DFT results

Formula & Symmetry & System & experiment & Theory & Remark & Result \\
\hline
LuNi$_2$Ga & #225 & (111) surface plane, ISPIN = 1 & - & r²SCAN & - & specific surface energy 1.20 J m⁻² \\
β-lanthanum & - & (331) surface plane & - & GGA-PBE & - & specific surface energy 0.76 J m⁻² \\
1125 °C-grown Si with 10^19.8/cm³ Ga doping & - & - & - & HSE (25% exact exchange in Si, 33% in Ge) & - & acceptor ionisation energy 0.0513 eV \\
ZnRh$_3$Te$_6$ & #162 & (0001) surface plane & - & learned potential, on a structure that it relaxed and DFT didn't & - & carbon adatom adsorption energy E$_{ad}$ predicted by an ML potential on its own relaxed structure 4.80 eV; ΔE$_{ads}$ of CH$_3$ (ML potential for both geometry optimisation and energy) 0.43 eV; MLP-predicted E$_{ad}$ of C minus that of CH$_3$ on the MLP-relaxed structure 4.37 eV \\
SiC: 4H-SiC with 3 C removed, structure 30fa9c & - & - & - & our DFT code (PBEsol) & - & energy change from the start -0.18 eV \\
B2 ZrRh & - & (211) surface plane & - & r2SCAN+rVV10 & - & work function φ 3.73 eV \\
NaTl$_2$YCl$_6$ & #87 & - & - & r²SCAN & - & mass density 4.24 g cm⁻³; energy above the convex hull of competing phases 9 meV atom⁻¹; atomization energy per atom 3.68 eV/atom \\
CuI containing 10^16 S atoms/cm³, grown at 350 °C and anion richness 0.65 (0 = anion-poor, 1 = anion-rich) & - & - & - & VASP (PBEsol with hybrid band edges) & - & log10 of the free hole concentration p in cm⁻³ 19.00; base-10 logarithm of the equilibrium solubility in cm⁻³ 18.06; supersaturation in energy terms -0.129 eV \\
LaOBr (lanthanum oxybromide) & #129 & ion: Cu, by: interstitial, directions: 1 & - & r2SCAN (on a learned potential's structures, which DFT didn't relax again where its forces were small, with any size correction from that potential's own relaxations) & - & Cu interstitial migration energy E$_m$ 0.85 eV \\
Ba2Rh & R-3m & - & - & GGA-PBE & - & cell volume per atom 42.9 Å³ per atom \\
Nb$_2$CS$_2$ & #156 & - & Nb2CS2 (P-3m1): volume 15.82 Å³/atom (diffraction) & r2SCAN+rVV10 & - & cell volume per atom 15.9 Å³ per atom \\
Ba$_2$Hf$_5$Be$_{12}$ & #166 & - & - & r²SCAN & - & maximum magnetic moment on an individual atom 0.09 μB; magnetic polarization J 0.02 T; abs(P(E$_F$)) 0.0 %; energy of the lowest non-ferromagnetic order relative to the ferromagnetic state 4 meV per magnetic atom \\
ErZrOs$_2$ & #123 & - & - & GGA-PBEsol & 4f moments left out & magnetization M 0.00 μ_B/atom \\
Si: the Si(001) surface with 3 Al and 1 O added, structure d6a41d & - & - & - & our DFT code (PBEsol) & - & energy change from the start 0.07 eV \\
GaAlSb2 & P-4m2 & - & - & an optimally tuned hybrid with spin-orbit coupling & - & theoretical energy band gap 0.93 eV \\
PaC (protactinium monocarbide) & #25 & - & - & r2SCAN+rVV10 & - & maximum magnetic moment on an individual atom 0.21 μB; magnetic polarization J 0.00 T; abs(P(E$_F$)) 0.0 %; energy of the lowest non-ferromagnetic order relative to the ferromagnetic state -1 meV per magnetic atom \\